Simulation summary

[PET-OMat-S (machine-learned potential)] KNa2N9 in C2/m, No. 12: cell volume per atom = 17.0 Å³ per atom
[r²SCAN] CaAg2SiSe4 in I-42m, No. 121: computed band gap E_g = 0.15 eV
[PET-OMat-S (machine-learned potential)] CsKNaSb in P-3m1, No. 164, under uniaxial strain of -4.5% in the [11-20] direction, other dimensions fixed: strain energy E_s = 7.432 meV per atom, uniaxial stress (+ tensile, − compressive) = -1.298 GPa
[r2SCAN+D3(BJ)] BiSb3S4F4 in Pm, No. 6: electron band mass = 0.48 m₀
[HISS] Pb2CdSnTe4 in R3m, No. 160, ε_[0001] = +2%, uniaxial: computed band gap E_g = 0.74 eV
[HSE06] Mg2LaAs2 in P-3m1, No. 164: C33 = 110.4 GPa, C44 = 52.44 GPa, VRH Poisson's ratio = 0.242, longitudinal wave velocity of the polycrystalline aggregate = 5.094 km s⁻¹, transverse elastic wave velocity in the polycrystal = 2.973 km s⁻¹, θ_D^el = 340.3 K
[LDA] chalcopyrite silver thiogallate in I-42d, No. 122: cell volume per atom = 20.3 Å³ per atom [observed: volume 21.15 Å³/atom (diffraction)]
[HSE12s] Ca2InSn in P4/mmm, No. 123: lowest zone-center optical phonon frequency (negative if imaginary) = 39.87 cm-1
[PBEsol] Cs2SrCaCl6 in Fm-3m, No. 225: computed minimum direct energy gap = 5.142 eV
[mBEEF] WC-type molybdenum phosphide: resistivity–mean free path product in the basal plane = 12.98 10⁻¹⁶ Ω m², ρλ figure of merit for c-axis transport = 9.167 10⁻¹⁶ Ω m²
[r²SCAN] K3BAs2 in C2/c, No. 15: average distance between each As atom and its closest neighbour = 1.868 Å
[PBEsol] ScCo2BSi in I4mm, No. 107: electronic density of states near the Fermi level (within about 0.2 eV) = 0.391 states/eV per atom, Voigt–Reuss–Hill shear modulus = 121.9 GPa, modulus of elasticity (Hill average) = 302.5 GPa, C11 = 337.2 GPa, C12 = 138.6 GPa, C13 = 125.4 GPa
[HSE06] Hf2SiC in P63/mmc, No. 194: compression modulus = 172 GPa
[HSE06] Li2Nb2Se3S in P3m1: computed band gap E_g = 1.02 eV
[PET-OMat-S (machine-learned potential)] GaAl2PAs2 in I-4m2, No. 119 (remark: without LO-TO splitting): highest phonon wavenumber at q = 0 (without LO–TO splitting) = 406 cm-1
[HSE06] MnAl in Pm-3m: cell volume per atom = 14.9 Å³ per atom